Benchmark for L12 Ni3Ge

### C11
| source | value | notes |
|---|---|---|
| DFT-r2SCAN | 309.5 GPa | calculated |
| SevenNet-l3i5 (machine-learned potential) | 249.1 GPa | calculated |
| MACE-MPA-0 (machine-learned potential) | 267.7 GPa | calculated |
| vdW-DF2 | 225.9 GPa | calculated |
| PW91 | 270.1 GPa | calculated |
| r2SCAN+rVV10 | 320.9 GPa | calculated |
| DFT-PBEsol | 313.8 GPa | calculated |
| DFT-PBE | 273.7 GPa | calculated |
| rVV10 | 262.9 GPa | calculated |
| CHGNet 0.3.0 (machine-learned potential) | 210.4 GPa | calculated |
| DFT-HSE06 | 296.6 GPa | calculated |
| PET-OMat-S (machine-learned potential) | 275.1 GPa | calculated |
| PET-OMAD-S (machine-learned potential) | 302.8 GPa | calculated |
| DFT (LDA) | 351.3 GPa | calculated |
| lab | 263 GPa | L12 |

### C12
| source | value | notes |
|---|---|---|
| DFT-HSE06 | 168.7 GPa | calculated |
| DFT (LDA) | 191.1 GPa | calculated |
| vdW-DF2 | 122.7 GPa | calculated |
| MACE-MPA-0 (machine-learned potential) | 149.2 GPa | calculated |
| rVV10 | 141.7 GPa | calculated |
| CHGNet 0.3.0 (machine-learned potential) | 169.8 GPa | calculated |
| PET-OMAD-S (machine-learned potential) | 160.9 GPa | calculated |
| SevenNet-l3i5 (machine-learned potential) | 156.8 GPa | calculated |
| DFT-PBEsol | 169.2 GPa | calculated |
| PET-OMat-S (machine-learned potential) | 147.1 GPa | calculated |
| PW91 | 147.1 GPa | calculated |
| DFT-PBE | 146.7 GPa | calculated |
| HISS | 179.5 GPa | calculated |
| DFT-r2SCAN | 166.9 GPa | calculated |
| lab | 143 GPa | L12 |

### Lattice constant a
| source | value | notes |
|---|---|---|
| DFT-PBE | 3.579 Å | calculated |
| DFT-r2SCAN | 3.533 Å | calculated |
| DFT-PBEsol | 3.526 Å | calculated |
| lab | 3.57 Å | ordered Cu3Au type |
| lab | 3.56 Å | L1_2 |
| lab | 3.574 Å | polycrystal, powder X-ray diffraction |
| lab | 3.572 Å | - |